{"formula": "Au1 Li1 Zr2", "sg": "No. 123", "xc": "GGA-PBEsol", "mass density [g/cm^3]": 8.743, "nearest-neighbor distance averaged over all atoms [angstrom]": 2.952, "lattice constant a [angstrom]": 4.175, "c-axis lattice parameter [angstrom]": 4.211, "⟨d⟩ from the Li site to its 12 NNs [angstrom]": 2.960}
{"formula": "copper(II) metasilicate (CuSiO3)", "sg": "No. 51", "case": "ε_biax = -1% in the (001) plane", "xc": "HSE06+D3(BJ)", "remark": "not the ground state", "atomic volume [Å^3/atom]": 11.1, "experiment": "unstrained CuSiO3 (R-3): volume = 15.50 Å³/atom (diffraction)"}
{"formula": "NiAs-type scandium monotelluride", "xc": "SCAN+rVV10", "formation enthalpy [eV per atom]": -1.29}
{"formula": "Ca1 La2 O6 Ti1", "sg": "No. 148", "xc": "HSE06", "lattice constant a [angstrom]": 5.845, "c-axis lattice parameter [angstrom]": 13.75, "mass density [g/cm^3]": 5.653, "nearest-neighbor distance averaged over all atoms [angstrom]": 2.074}
{"formula": "Pb4 Se5 Sr1", "sg": "No. 71", "xc": "HSE06", "remark": "doubtful", "CBM effective mass [m_e]": 0.34}
{"formula": "C1 Ga1 Ta3", "sg": "No. 63", "xc": "r²SCAN", "computed E_g [eV]": 0.00}
{"formula": "ZnS", "sg": "P42/mnm", "xc": "HSE06", "atomic volume [Å^3/atom]": 21.0, "experiment": "ZnS (4-layer polytype, P63mc): volume = 19.81 Å³/atom (diffraction)"}
{"formula": "Cs1 Li2 Sb1", "sg": "No. 38", "xc": "GGA-PBEsol", "CBM effective mass [m_e]": 0.23}
{"formula": "Pt1 V1", "sg": "No. 123", "case": "+1% [001] uniaxial strain", "xc": "r²SCAN", "atomic volume [Å^3/atom]": 14.1, "experiment": "unstrained Pt1 V1 (P4/mmm): volume = 14.08 Å³/atom (diffraction)"}
{"formula": "Bi1 I6 In1 K2", "sg": "No. 146", "xc": "GGA-PBEsol", "atomic volume [Å^3/atom]": 45.2}
{"formula": "Cd2SeTe", "sg": "P-4m2", "xc": "GGA-PBEsol", "atomic volume [Å^3/atom]": 31.1}
{"formula": "Be2Cd3STe4", "sg": "Imm2", "xc": "HSE12s", "atomic volume [Å^3/atom]": 27.4}
{"formula": "Cd1 Se2 Zn1", "sg": "No. 8", "xc": "optB86b-vdW", "computed E_g [eV]": 0.68, "experiment": "Cd1 Se2 Zn1 (alloy, F-43m): band gap = 2.1 eV (experimental value quoted from Adachi's 2009 compilation)"}
{"formula": "CsKWO2F4", "sg": "Cm", "case": "+3% biaxial strain in the (001) plane", "xc": "GGA-PBEsol", "strain energy [meV atom⁻¹]": 3.062, "average in-plane stress (tensile positive) [GPa]": 0.732}
{"formula": "Hf1 Mn4 Zr1", "sg": "No. 216", "case": "-0.5% [110] uniaxial strain", "xc": "PET-OMat-S (machine-learned potential)", "softest optical mode frequency at q = 0 (negative if unstable) [cm^-1]": 132.7}
{"formula": "V4C3", "sg": "R-3m", "xc": "HSE12s", "mean density of states in a window of roughly ±0.2 eV centred on E_F [states/eV per atom]": 0.380}